Compound; Space group; Case; Method; Remark; Result; experimental value
Hf2MnRh; P4/mmm; -; r²SCAN; -; volume 16.3 Å³/atom; -
Hf2Ti2CN3; P-3m1; -; r2SCAN+rVV10; -; density of states within about 0.2 eV of the Fermi level 0.289 states/eV per atom; -
Ta4Au; I4/m; -; HISS; without LO-TO splitting; top optical phonon 192 cm-1; -
BaAuSeF; P4/nmm; -; HSE06; -; "density 8.090 g/cm³; mean distance to the nearest neighbour 2.709 Å; lattice constant a 4.370 Å; lattice constant c 9.291 Å; mean distance from the Au site to its 4 nearest neighbours 2.762 Å"; -
Hf2ZnNi3Al2; P-4m2; -; r2SCAN+rVV10; -; density of states within about 0.2 eV of the Fermi level 0.452 states/eV per atom; -
BaCu2GeS4; P3121; under 1 GPa pressure; r²SCAN; -; volume 21.3 Å³/atom; BaCu2GeS4 (P31) at ambient pressure: volume = 21.65 Å³/atom (diffraction)
Cd3Zn3S2Se4; P3m1; -; PBEsol; doubtful; "mean electronic relative permittivity 7.190; mean lattice thermal conductivity at 300 K 4.844 W/(m K); lattice thermal conductivity across the c axis at 300 K 5.313 W/(m K); lattice thermal conductivity along the c axis at 300 K 3.905 W/(m K); mean lattice thermal conductivity at 300 K with a single isotope of each element 4.955 W/(m K); long-wavelength refractive index (mean over directions) 2.682"; -
SrRu2As2; I4/mmm; -; HSE06; without LO-TO splitting; top optical phonon 289 cm-1; -
Hf2PdTe3Se3; R3; -; r2SCAN+rVV10; -; volume 27.0 Å³/atom; -
AgLiHgSiS4; I-4; -; mTASK; -; mean electron mass 0.34 m_e; -
Rb2LuGaBr5Cl; P1; -; r²SCAN; -; highest zone-centre vibration of the computed cell 237.4 cm⁻¹; -
HfIrCuIn; F-43m; -; LDA; -; volume 16.0 Å³/atom; -
VNi6In; P4/mmm; -; r²SCAN; -; computed band gap 0.00 eV; -
Zr5TiSn2; I4/mmm; -; HSE12s; -; lowest optical phonon at the zone centre (negative if imaginary) 40.01 cm⁻¹; -
LaPtTe; P-6m2; -; LDA; -; "density of states within about 0.2 eV of the Fermi level 0.798 states/eV per atom; mean Fermi velocity 3.347 10⁵ m/s"; -
NaH3N3C3O3Cl; R3m; -2.25% equibiaxial strain in (0001); GW (G₀W₀@HSE06); doubtful: the step to a band edge, which was taken from another method's bands, may not hold here; computed smallest direct gap 8.903 eV; -
Li2BaSe2; P-3m1; on the lattice of Li2SrSe2; r²SCAN; -; "mean distance to the nearest neighbour 2.598 Å; mean distance from the Ba site to its 6 nearest neighbours 3.170 Å"; -
SbGaF6; R-3; -; WC; without LO-TO splitting; top optical phonon 548 cm-1; -
PdSiS3; C2/m; -2.25% uniaxial strain along [010]; rVV10; without LO-TO splitting; top optical phonon 548 cm-1; -
Cd3ZnSe3Te; Cm; uniaxial [100] strain of +1.5%; MACE-MPA-0 (machine-learned potential); -; lowest optical phonon at the zone centre (negative if imaginary) 33.36 cm⁻¹; -
Cd2ZnSeS2; Cmc21; -; PBEsol; -; volume 23.8 Å³/atom; -
Ba4Li3AgP4; Imm2; -; AM05; doubtful; mean electron mass 0.40 m_e; -
CuRhO2; C2/m; -; LDA; -; volume 11.2 Å³/atom; CuRhO2 (R-3m): volume = 11.71 Å³/atom (diffraction)
TaVTi4Ga2; I4/mmm; constrained to the TaVMn4Ga2 lattice; PBEsol; without LO-TO splitting; top optical phonon 406 cm-1; -